Computed values

r²SCAN+rVV10 run on C14 Laves phase NbCo2, Ta-on-Nb substitution (Ta_Nb), 1 of 12 replaced (remark: doubtful: it includes the strain energy of another functional's geometry) finished: substitution energy E_sub = -0.09 eV
DFT (PBEsol) run on Sc2IrCo [P4/mmm], neutral Sc vacancy (V_Sc), supercell of 32 atoms (remark: doubtful) finished: total magnetic moment per cell = 0.000 μ_B
DFT (PBEsol) run on Sc2CoAl4Ge2 [I4/mmm] finished: N(E) within ~0.4 eV of E_F = 0.310 states/eV per atom
DFT-LDA run on V3B2 [P4/mbm], Li-on-vanadium substitution (Li_V) (12-fold site), 1 of 18 replaced finished: N(E) within ~0.4 eV of E_F = 0.455 states/eV per atom
HLE17 run on La2PbI2 [P-3m1], two-dimensional crystal, 1L nanosheet finished: calculated energy band gap = 0.60 eV
HSE06 hybrid DFT run on (11-20)-oriented La2Pt3PdSn2 surface [P3m1], thickness t = 6.9 Å finished: work function φ = 3.53 eV
HSE06 hybrid DFT run on SiC2N4 [Pn-3m] finished: optical absorption threshold at 10 per micron = 5.796 eV, optical reflectivity at a wavelength of 589 nm = 5.372 %, RI at 589 nm = 1.603, imaginary refractive index (589 nm) = 0.000, RI at 193 nm = 2.428, imaginary refractive index (193 nm) = 1.444
HSE06 hybrid DFT run on PtSe [P42/m] finished: calculated minimum direct band gap = 1.152 eV
r2SCAN meta-GGA run on Ti3InS6 [R-3], (11-20) surface, 5.8 Å film finished: calculated energy band gap = 0.00 eV
HSE06 hybrid DFT run on (11-20)-oriented ilmenite-type zinc tin trioxide surface, thickness t = 8.0 Å finished: electron affinity (EA) = 4.94 eV
DFT (PBEsol) run on Li4SrAs2 [R-3m] finished: calculated maximum bandgap in the neighbourhood of the Fermi energy = 0.791 eV, calculated occupied-unoccupied gap = 0.791 eV
TASK run on lanthanum orthovanadate (LaVO4) [I41/a] finished: calculated maximum bandgap in the neighbourhood of the Fermi energy = 3.984 eV, calculated occupied-unoccupied gap = 3.984 eV; vs expt.: LaVO4 (monoclinic monazite, P21/c): band gap 3.5 eV (powder)